First-principles data

Task: estimate the r²SCAN with HSE06 band edges result for a Sm atom occupying a Pt lattice site in beta-platinum dioxide [Pnnm, no. 58] (in equilibrium with the phases into which the crystal would decompose).
Answer: formation energy with the Fermi level at midgap 3.06 eV

Task: estimate the r²SCAN result for a neutral P monovacancy in NZP-type calcium zirconium phosphate (P-rich).
Answer: energy of formation 13.0 eV

Task: estimate the r²SCAN result for the (021) surface of BaTiSeS2 [C2221] (ending in S over Ti and, on the other side, ending in S over BaSe).
Answer: surface energy averaged over both terminations 0.42 J/m^2 and mean tensile surface stress averaged over in-plane directions 0.8 N/m

Task: estimate the r²SCAN+rVV10 result for the (101̄) face of monoclinic Ba₂SiTe₂Se₂ [P2₁/m, no. 11] (Ba-terminated, with Te beneath).
Answer: isotropic surface stress f (tensile positive) 0.1 N/m

Q: What does r²SCAN give for the (001) face of orthorhombic Mg₂RhZn [Cmcm, no. 63] (Mg₂Rh-terminated, with Zn beneath)?
A: The electron work function is 3.9 eV.

Task: estimate the r²SCAN+rVV10 result for monoclinic BiSb₃Te₃S₃ [Cm, no. 8].
Answer: vacuum level shift ΔE_vac across the layer 0.43 eV, overall nucleus-to-nucleus thickness of the 2D sheet 7.13 Å, interlayer distance in the bulk crystal 10.06 Å and nearest atom-pair distance across the interlayer gap 3.81 Å

Task: estimate the HSE result for the (101) face of tetragonal germanium monosulfide (GeS) [P4/nmm, no. 129] (Ge-terminated, with S beneath, from the bulk band edges).
Answer: VBM depth below vacuum 4.6 eV
In experiments on GeS (orthorhombic (GeS-type, Pnma)), the ionisation energy is 5.7 eV (photoemission).

Q: What does r²SCAN give for the (100) face of spinel magnesium orthogermanate (terminated by half a layer of Mg₂O₄, with Ge beneath)?
A: The change in distance of the outermost O atoms from the slab midplane on relaxation is 0.14 Å and the change in distance of the outermost Mg atoms from the slab midplane on relaxation is -0.44 Å.

Task: estimate the r²SCAN+rVV10 result for triclinic KTl₂TaBr₈ [P1̄, no. 2].
Answer: nearest-neighbour bond length d(Ta–Br) 2.48 Å, nearest-neighbour bond length d(Tl–Br) 2.99 Å and nearest-neighbour bond length d(K–Br) 3.24 Å

Q: What does HSE give for an In atom occupying a Hf lattice site complexed with a Lu atom occupying a Hf lattice site in m-hafnium oxide?
A: The pair binding energy (positive means attraction) for EF at midgap is -0.16 eV and the pair binding energy (positive means attraction) for EF at the CBM is -0.16 eV.

Task: estimate the r²SCAN+rVV10 with HSE06 band edges result for a Fe atom occupying an Al lattice site in rhombohedral CdAlAsSe [R3m, no. 160].
Answer: ε(0/-) − Ev 1.29 eV and Ec − ε(0/-) 0.71 eV

Q: What does HSE give for a Mg monovacancy in tetragonal K₂Mg₂AsP [P4mm, no. 99]?
A: The ε(2+/-) − Ev is 0.38 eV, the Ec − ε(2+/-) is 1.88 eV, the ε(-/2-) − Ev is 0.74 eV and the Ec − ε(-/2-) is 1.52 eV.

Q: What does r²SCAN+rVV10 give for the (101̄1) face of hexagonal EuIn₂P₂ [P6₃/mmc, no. 194] (terminated by half a layer of EuIn₂, with In beneath)?
A: The electron work function is 3.6 eV.

Q: What does HSE give for a Si atom occupying a Hf lattice site complexed with a Si atom occupying a Hf lattice site in monoclinic HZO (HfZrO₄) [Pc, no. 7] (an ordered alloy) (remark: the host may rearrange around Si_Hf–Si_Hf(+2))?
A: The pair binding energy (positive means attraction) for Fermi level at the host's own trapped hole's level is 0.75 eV.

Task: estimate the r²SCAN result for the (10-11) surface of Sr7Hf(BO3)6 [R-3] (ending in O over B, from the bulk band edges).
Answer: VBM depth below vacuum 6.5 eV

Q: What does r²SCAN give for a neutral Fe monovacancy in monoclinic FeCr₂Te₄ [C2/m, no. 12] (Fe-rich)?
A: The energy of formation is -0.6 eV.